Calculated properties

Cr$_3$BC in Pnma, #62 by r²SCAN -> calculated density 6.32 g/cm^3, E$_{coh}$ 4.92 eV per atom, D(E$_F$) 0.609 per eV per atom
Be3N2 in Ia-3 by an optimally tuned hybrid -> theoretical band gap 5.37 eV [observed: Be3N2 (Ia-3): band gap = 3.8 eV (film, ellipsometry)]